Calculated properties

crystal  symmetry  case  observed  functional  remark  result
W2PtPd3  Pmm2  -  -  PET-OMAD-S (machine-learned potential)  -  average volume per atom 14.7 A^3/atom
GaSbSSe3  P1  -  -  DFT-r2SCAN  -  average volume per atom 29.3 A^3/atom
Cd7HgS8  P3m1  -  -  TM  doubtful: it includes the strain energy of another functional's geometry  ΔE_f -0.54 eV per atom
In3Al2Sb3As2  R3m  under an applied pressure of 1.5 GPa  -  DFT-PBEsol  -  lowest q = 0 optical phonon frequency ν_opt (minus sign if imaginary) 25.08 1/cm
CsRbHOCl  P1  +0.75% equibiaxial strain in (001)  -  HISS  -  calculated E_g^dir 5.595 eV; strain energy per atom 0.361 meV atom⁻¹; average in-plane stress (tensile positive) 0.272 GPa
Ba3MgO  Pm-3m  +1% biaxial strain in the (001) plane  -  DFT-r2SCAN  -  near-Fermi-level density of states (DOS, window half-width ≈ 0.2 eV) 0.899 states/eV per atom; strain energy per atom 0.461 meV atom⁻¹; average in-plane stress (tensile positive) 0.227 GPa
YSc2InN  P4/mmm  -  -  DFT-HSE06  -  lowest q = 0 optical phonon frequency ν_opt (minus sign if imaginary) 113.8 1/cm
MgCdS2  R3m  -0.75% equibiaxial strain in (0001)  -  HSE06+BSE  -  real part of the complex refractive index at 589 nm with excitonic effects 2.472
Mn3Sn  Fm-3m  -  Mn3Sn (P63/mmc): ordered moment 2.54 μB (single crystal, for Mn, single-crystal neutron diffraction at 300 K)  DFT-PBEsol  not the ground state  near-Fermi-level density of states (DOS, window half-width ≈ 0.2 eV) 1.271 states/eV per atom; mean magnitude of the group velocity on the Fermi surface 1.515 10⁵ m/s; spin polarization P close to the Fermi level 21.55 %; maximum spin magnetic moment on a single atom 2.586 Bohr magnetons
Ga2AlPAs2  Imm2  -  -  PET-OMAD-S (machine-learned potential)  -  Debye temperature Θ_D from the average sound velocity 349.2 K
Pb2TiNbO6  P4/mmm  -1% biaxial strain in the (001) plane  -  HISS  -  average volume per atom 12.4 A^3/atom
chalcopyrite-type CuPN2  -  (110) in-plane biaxial strain of -2.4%, no out-of-plane cell relaxation  -  DFT-PBEsol  -  lowest q = 0 optical phonon frequency ν_opt (minus sign if imaginary) 116.9 1/cm; relative permittivity ε_r (electronic contribution, averaged over directions) 6.819; isotropically averaged refractive index n(λ → ∞) 2.611
Al2IBr  C2/m  on the lattice of Ga2IBr  -  HISS+SOC  -  calculated electronic band gap 1.38 eV
ReTiMo2Te8  Pmm2  -  -  r²SCAN+rVV10  -  lowest q = 0 optical phonon frequency ν_opt (minus sign if imaginary) 24.03 1/cm
NaTl2TaO4  Cm  -  -  SevenNet-l3i5 (machine-learned potential)  -  average volume per atom 20.3 A^3/atom
Cs2SeN2  R-3m  -  -  DFT-HSE06  -  ΔE_f -0.67 eV per atom
Ca2Mg3Au  R-3m  -  -  optPBE-vdW  -  ΔE_f -0.36 eV per atom
Cd5Al3  P4/mmm  -  -  DFT-PBEsol  -  average volume per atom 19.6 A^3/atom
BaPtZn  P63/mmc  -  -  DFT-HSE06  without LO-TO splitting  highest-frequency Γ mode without LO–TO splitting 168 1/cm
TiZr4  R-3m  -  -  DFT (LDA)  -  average volume per atom 20.1 A^3/atom
LaCu2Si  R-3m  -  -  DFT-PBEsol  -  near-Fermi-level density of states (DOS, window half-width ≈ 0.2 eV) 0.586 states/eV per atom; mean magnitude of the group velocity on the Fermi surface 4.703 10⁵ m/s; G_H 45.99 GPa; VRH Young's modulus 119.1 GPa; stiffness matrix element C11 193.1 GPa; stiffness matrix element C12 68.80 GPa
SrYAu2Zn2  P-3m1  -  -  DFT-r2SCAN  -  ΔE_f -0.69 eV per atom
MgSc2In  P4/mmm  -  -  DFT-r2SCAN  -  unit-cell parameter a 4.576 angstrom; lattice parameter c 4.286 angstrom; density ρ 4.239 g/cm3; mean distance to the closest neighbouring atom 3.135 angstrom
NiAg5  Cmmm  -  -  EAM (force field)  -  lowest q = 0 optical phonon frequency ν_opt (minus sign if imaginary) 97.12 1/cm
GeSbS3  R-3  -  -  SevenNet-l3i5+D3(BJ) (machine-learned potential)  -  G_H 12.38 GPa; VRH Young's modulus 32.76 GPa; stiffness matrix element C11 58.25 GPa; stiffness matrix element C12 31.87 GPa; stiffness matrix element C13 14.57 GPa; stiffness matrix element C33 46.50 GPa
TaRh2Ni  P4/mmm  -  -  DFT-HSE06  doubtful: it includes the strain energy of another functional's geometry  ΔE_f -0.62 eV per atom
Mo2AlSb3  P-4m2  -  -  MACE-MPA-0 (machine-learned potential)  -  ΔE_f 0.04 eV per atom
Zr2AuCu  I4/mmm  -  -  DFT (LDA)  -  ΔE_f -0.35 eV per atom
Ag3GaP2O8  C2/m  -  -  DFT-r2SCAN  -  density ρ 5.860 g/cm3; mean distance to the closest neighbouring atom 1.718 angstrom; unit-cell parameter a 8.454 angstrom; lattice parameter b 5.277 angstrom; lattice parameter c 7.444 angstrom; lattice parameter β (conventional cell) 95.50 °
O  P42/mnm  at 3 GPa  -  HISS  -  maximum spin magnetic moment on a single atom 0.658 Bohr magnetons
BaCaBiSbO6  R3  -  -  DFT-r2SCAN  -  static dielectric constant 23.6
CaCdO2  R-3m  -  -  DFT-HSE06  -  electron effective mass m* 0.31 m_0